{"compound": "Li3Mn3O8", "space_group": "R-3m, No. 166", "method": "r2SCAN meta-GGA", "net magnetization [μB per atom]": 0.57}
{"compound": "AgCuCdSiSe4", "space_group": "I-4, No. 82", "method": "r2SCAN meta-GGA", "electronic contribution to the dielectric constant from r2SCAN": 8.08}
{"compound": "Ca3N2", "space_group": "R-3c", "method": "r2SCAN meta-GGA", "crystal density [g/cm^3]": 2.73, "formation energy ΔE_cp relative to the most competing phases [meV atom⁻¹]": 17, "cohesive energy [eV atom⁻¹]": 4.11, "expt.": "Ca3N2 (Ia-3): density 2.63 g/cm³ (given as specific gravity)"}
{"compound": "RbY2Te3", "space_group": "P63/mmc, No. 194", "method": "r2SCAN+rVV10", "remark": "the magnetic order is undecided", "net magnetization [μB per atom]": 0.06}
{"compound": "Sr4AsI5", "space_group": "P2/m", "method": "vdW-DF-cx", "ΔE_f [eV atom⁻¹]": -1.61}
{"compound": "NaBiMo2O8", "space_group": "I-4, No. 82", "system": "(123) slab", "method": "r2SCAN+rVV10", "surface energy per unit area [J m⁻²]": 0.65}
{"compound": "Ba4Te3", "space_group": "R-3m, No. 166", "method": "r2SCAN+rVV10", "net magnetization [μB per atom]": 0.00}
{"compound": "Hf6Zn6N", "space_group": "Fd-3m", "method": "r2SCAN meta-GGA", "compression modulus [GPa]": 124}
{"compound": "Na3LaH2O2", "space_group": "I4/mmm", "method": "HSE06 hybrid DFT", "net magnetization [μB per atom]": 0.00}
{"compound": "Zr3B4Bi2", "space_group": "P-3m1", "system": "(0001) surface", "method": "r2SCAN+rVV10", "surface energy per unit area [J m⁻²]": 0.21}
{"compound": "Ti5NbN4", "space_group": "Pmmm, No. 47", "system": "(001) slab", "method": "r2SCAN meta-GGA", "surface energy per unit area [J m⁻²]": 1.84}
{"compound": "RbFe(CO3)2", "space_group": "R3, No. 146", "method": "r2SCAN+U+rVV10", "crystal density [g/cm^3]": 3.24, "formation energy ΔE_cp relative to the most competing phases [meV atom⁻¹]": 27}
{"compound": "In2Se2S", "space_group": "R-3m, No. 166", "method": "r2SCAN meta-GGA", "electronic contribution to the dielectric constant from r2SCAN": 8.83}
{"compound": "Tl2GaCl9", "space_group": "C2221", "method": "r2SCAN+rVV10", "modulus of rigidity (G) [GPa]": 4, "modulus of elasticity [GPa]": 10}
{"compound": "AcNb2Te", "space_group": "P4/mmm, No. 123", "system": "spin-unpolarized", "method": "r2SCAN+rVV10", "volume [Å³ per atom]": 27.1}
{"compound": "ordered Mg0.5Zn0.5O", "space_group": "Pmmn, No. 59", "method": "r2SCAN+rVV10", "crystal density [g/cm^3]": 5.35, "formation energy ΔE_cp relative to the most competing phases [meV atom⁻¹]": 37, "cohesive energy [eV atom⁻¹]": 4.61}
{"compound": "antimonic oxide (Sb2O5)", "space_group": "C2/m, No. 12", "method": "HSE06 hybrid DFT", "calculated minimum direct band gap [eV]": 2.26, "calculated band gap including spin-orbit coupling [eV]": 2.27, "crystal density [g/cm^3]": 6.38, "formation energy ΔE_cp relative to the most competing phases [meV atom⁻¹]": 14, "expt.": "Sb2O5 (C2/c): density 6.7 g/cm³; Sb2O5 (phase not stated): band gap 3.0 eV (anodic passive film on the metal)"}
{"compound": "Ca2Ru2O7", "space_group": "Fd-3m, No. 227", "method": "r2SCAN meta-GGA", "crystal density [g/cm^3]": 4.94, "formation energy ΔE_cp relative to the most competing phases [meV atom⁻¹]": 9, "cohesive energy [eV atom⁻¹]": 5.31}
{"compound": "CaNiMnO4", "space_group": "Pmc21, No. 26", "method": "r2SCAN+U", "compression modulus [GPa]": 178}
{"compound": "SnSbF5", "space_group": "Cc, No. 9", "method": "r2SCAN meta-GGA", "compression modulus [GPa]": 14}
{"compound": "CuFe3(PO4)4", "space_group": "Pm, No. 6", "method": "r2SCAN+U+rVV10", "volume [Å³ per atom]": 11.0}
{"compound": "Ca2AuN", "space_group": "Cmcm, No. 63", "method": "r2SCAN meta-GGA", "volume [Å³ per atom]": 19.6, "expt.": "volume 19.89 Å³/atom (diffraction)"}
{"compound": "TaNClF", "space_group": "C2/m, No. 12", "method": "the study of doping limits (r2SCAN+rVV10, against HSE06's band edges)", "p-type pinning level E_pin − E_VBM [eV]": 2.00, "CBM energy minus n-type Fermi-level pinning energy [eV]": -0.02}
{"compound": "Au8Ge7P9", "space_group": "Pc, No. 7", "system": "(100) slab", "method": "r2SCAN meta-GGA", "surface energy per unit area [J m⁻²]": 0.48}
{"compound": "Ta2WSi4As2", "space_group": "I4/mmm", "system": "no spin", "method": "r2SCAN+rVV10", "ΔE_f [eV atom⁻¹]": -0.33}
{"compound": "Zr3InC2Sb", "space_group": "R3m", "system": "(0001) surface", "method": "r2SCAN meta-GGA", "surface energy per unit area [J m⁻²]": 0.30}
{"compound": "Ta35WN18", "space_group": "Cm, No. 8", "method": "r2SCAN meta-GGA", "crystal density [g/cm^3]": 15.71, "formation energy ΔE_cp relative to the most competing phases [meV atom⁻¹]": 20, "cohesive energy [eV atom⁻¹]": 7.91, "DOS at the Fermi level [per eV per atom]": 0.30}
{"compound": "MgBe4TeSe4", "space_group": "P21, No. 4", "method": "r2SCAN+rVV10", "calculated band gap [eV]": 3.33}
{"compound": "Cu4ZrTe4", "space_group": "I-42m, No. 121", "method": "r2SCAN+rVV10", "ΔE_f [eV atom⁻¹]": -0.36}
{"compound": "Ag2MgSiTe4", "space_group": "I-4, No. 82", "method": "HSE06 with spin-orbit coupling", "minimum direct gap minus fundamental gap from HSE06 with spin-orbit coupling [eV]": 0.00, "spin–orbit lowering of the HSE06 gap E_g [eV]": 0.22}
{"compound": "RbNaCa2Re2O10", "space_group": "P4/nmm, No. 129", "method": "r2SCAN meta-GGA", "compression modulus [GPa]": 44}
{"compound": "Tl2Cd3ZnO4(BO3)2", "space_group": "Pbam", "method": "r2SCAN meta-GGA", "ΔE_f [eV atom⁻¹]": -1.54}